At the r2SCAN level, SrCrN3 (No. 11) shows a chromium 3d occupation number per atom of 4.5, a Cr 3d-band center vs. EF (occupied states) of -3.59 eV, a nitrogen 2p occupation number per atom of 3.7 and a N 2p-band center vs. EF (occupied states) of -5.29 eV. At the r2SCAN level, La2Ti3O9 (No. 4) shows a computed bandgap energy of 3.21 eV. According to r2SCAN+rVV10, CrTa2Te6 (No. 12) has an E_f of -0.39 eV/atom. At the r2SCAN level, Sr2MgZn2 (No. 71) shows a B0 of 30 GPa. At the r2SCAN level, SrSiN2 (No. 122) shows an atomic volume of 13.1 Å3/atom. Experimentally, SrSiN2 (P21/c) has a volume of 13.81 Å³/atom (diffraction). At the r2SCAN level, CaY2Sc (No. 123) shows a mean combined spin moment of each Y atom and the polarization it induces of 1 μB. At the r2SCAN + SOC level, SrLaInO4 (Pca21) shows an Eg (r2SCAN+SOC) of 3.49 eV. According to r2SCAN+U+rVV10, LiMn5Cl12 (No. 12) has a principal component of the electric field gradient at the lithium site of 0.035 ×10²¹ V/m², an EFG asymmetry parameter η at the Li site of 0.28, a Li quadrupolar coupling magnitude of 0.033 MHz and a position of the highest-frequency peak in the lithium NQR spectrum of 0.017 MHz. At the r2SCAN level, Na6Ca3P4S16 (No. 160) shows an in-plane (ab) electron effective mass of 8.0 m_0 and an effective electron mass in the c direction of 0.78 m_0. According to r2SCAN, CsSc(SeO3)2 (No. 62) has a cesium 5p occupation number per atom of 6.0, a barycentre of the filled part of the Cs 5p band referenced to the valence band edge Ev of -6.08 eV, a scandium 3d occupation number per atom of 1.2, a barycentre of the filled part of the Sc 3d band referenced to the valence band edge Ev of -2.93 eV, a selenium 4p occupation number per atom of 2.1 and a barycentre of the filled part of the Se 4p band referenced to the valence band edge Ev of -4.54 eV. At the r2SCAN level, PuPd2Au4 (No. 139) shows a DOS at EF with SOC of 0.57 per eV per atom. At the r2SCAN + SOC level, AgMnIn4S8 (No. 160) shows a magnetic anisotropy constant K of 0.037 MJ/m³, a magnetocrystalline energy of 0.071 meV per magnetic atom and a magnetic polarization J (spin only) of 0.15 T. According to r2SCAN, Ba4CuAu3 (No. 25) has a DOS at EF with SOC of 0.74 per eV per atom. At the r2SCAN level, Rb3Au7 (No. 65) shows a rubidium 4p occupation number per atom of 6.0, a Rb 4p-band center vs. EF (occupied states) of -12.40 eV, a gold 5d occupation number per atom of 9.8 and an Au 5d-band center vs. EF (occupied states) of -4.19 eV. At the GW (G0W0 from r2SCAN) level, ZnBe2Te3 (Cc) shows a computed Eg^dir of 3.55 eV, a QP weight at the VBM of 0.80, a quasiparticle weight at the conduction band minimum of 0.81, a computed band-gap energy (incl. SOC) of 2.93 eV and a computed Eg^dir (with SOC) of 3.37 eV. According to r2SCAN, HfTiMn2Ir2Al2 (No. 115) has a convex hull distance ΔE_hull of 26 meV atom⁻¹, an atomisation energy per atom of 5.59 eV/atom, a mass per unit volume of 10.62 g/cm³ and an E_form (SOC) of -0.727 eV/atom. According to r2SCAN, TaIr2 (No. 12) has a nearest-neighbour Ta–Ir distance of 2.71 Å. At the r2SCAN level, Zn2Ti3O8 (No. 166) shows a m* of holes parallel to the (001) plane of 1.8 m_0 and a hole effective mass along [001] of 3.3 m_0. At the r2SCAN level, Sc5CSe4 (No. 87) shows a principal component of the electric field gradient at the carbon site of 2.05 ×10²¹ V/m², an EFG asymmetry parameter η at the C site of 0.00, a principal component of the electric field gradient at the selenium site of 2.99 ×10²¹ V/m² and an EFG asymmetry parameter η at the Se site of 0.23. At the r2SCAN level, Y2IrGa (P4/mmm) shows a volume-normalised absorption cross-section of a small spherical particle in water over 400–700 nm of 15 μm²/μm³ and a volume-normalised absorption cross-section of a small spherical particle in water over 700–1350 nm of 7.1 μm²/μm³. According to r2SCAN, LuCoH3 (No. 63) has a mean combined spin moment of each Co atom and the polarization it induces of 0.86 μB. According to r2SCAN, LiO2 (Pbca) has a hole effective mass along the b axis of 2.7 m_0, a hole effective mass along [001] of 3.0 m_0 and a hole effective mass along the a axis of 3.1 m_0. At the r2SCAN level, Hf3Ni (No. 63) shows a nearest-neighbour Hf–Ni distance of 2.59 Å. At the r2SCAN level, Sr2Ag5Al5 (No. 38) shows a partial DOS of Sr 4d states at EF per eV and Sr atom of 0.48, a partial DOS of Ag 4d states at EF per eV and Ag atom of 0.041 and a partial DOS of Al 3p states at EF per eV and Al atom of 0.30. At the r2SCAN level, Mg4In4Sn (No. 139) shows an average QTAIM charge of Mg of 1.35 e, an average QTAIM charge of In of -0.96 e and an average QTAIM charge of Sn of -1.55 e. At the r2SCAN level, Ni5Si (No. 65) shows a G of 98.4 GPa, an elastic modulus (E) of 258 GPa, a Poisson's ratio (μ) of 0.31, a mass per unit volume of 8.51 g/cm³, an incompressibility K of 228 GPa and a universal elastic anisotropy (AU) of 0.95. At the HSE06 level, Tm2MoSbO8 (No. 65) (remark: 4f moments left out) shows a maximum absolute site-projected moment within Mo spheres of 0.50 μB. According to r2SCAN+rVV10, KY3Ag2Se6 (No. 12) has an atomic volume of 25.7 Å3/atom. According to r2SCAN, AgIF6 (No. 225) has a convex hull distance ΔE_hull of 85 meV atom⁻¹, an atomisation energy per atom of 2.64 eV/atom, a mass per unit volume of 3.39 g/cm³ and an E_form (SOC) of -1.456 eV/atom. According to r2SCAN, WMo6Cr (P4/mmm) has an E_f of 0.07 eV/atom. At the r2SCAN level, Ba2AgIn (P4/mmm) shows an average QTAIM atomic volume of Ba of 31.1 Å³, an average QTAIM atomic volume of Ag of 39.2 Å³ and an average QTAIM atomic volume of In of 45.0 Å³. At the r2SCAN + SOC level, P2Br4 (P-1) shows an Eg (r2SCAN+SOC) of 2.17 eV.